How well do first-principles methods describe C10H16N4O4 (P21/c)?

Volume: lab: 9.47 Å³/atom (100 K, diffraction); 9.65 Å³/atom (diffraction); 8.65 Å³/atom (100 K, diffraction); 9.21 Å³/atom (150 K, diffraction) | calculated: HSE06+D3(BJ) 9.243 Å³/atom; rVV10 9.234 Å³/atom; r2SCAN+D3(BJ) 9.109 Å³/atom; rev-vdW-DF2 9.344 Å³/atom; PET-OMat-S+D3(BJ) (machine-learned potential) 9.246 Å³/atom; optPBE-vdW 9.464 Å³/atom